First-principles data

- InCrO2 (indium chromium oxide) (space group C2/m, no. 12), -0.75% (010) biaxial strain: PBEsol net magnetic moment 0.00 μB/atom
- Si2H4O2SSe (space group Pc, no. 7): DSH calculated band gap 5.54 eV
- C8H8N2O2 (space group C2/c, no. 15), external pressure of 4.5 GPa: HSE06+D3(BJ) volume 7.6 Å³/atom; vs measured: C8H8N2O2 (C2/c) at ambient pressure: volume 9.64 Å³/atom (173 K, diffraction)
- NaAlSiSe4 (space group I-4, no. 82), same cell size and shape as AgAlSiSe4: PBEsol (remark: doubtful) hole mass (harmonic mean over directions) 1.381 m_e
- Mg2CdHg4Te7 (magnesium cadmium mercury telluride) (space group R3m, no. 160): PET-MAD-S 1.6 (machine-learned potential) volume 35.0 Å³/atom
- Zr2MnPt9 (space group P4/mmm): PBEsol lowest optical phonon at the zone centre (negative if imaginary) 66.53 cm⁻¹
- FeCo5Ge2 (iron cobalt germanide) (space group I4/mmm, no. 139): MACE-MPA-0 (machine-learned potential) formation energy -0.04 eV/atom
- Y2ScAlO6 (yttrium scandium aluminum oxide) (space group C2/m, no. 12): r2SCAN mean electron effective mass 0.98 m_e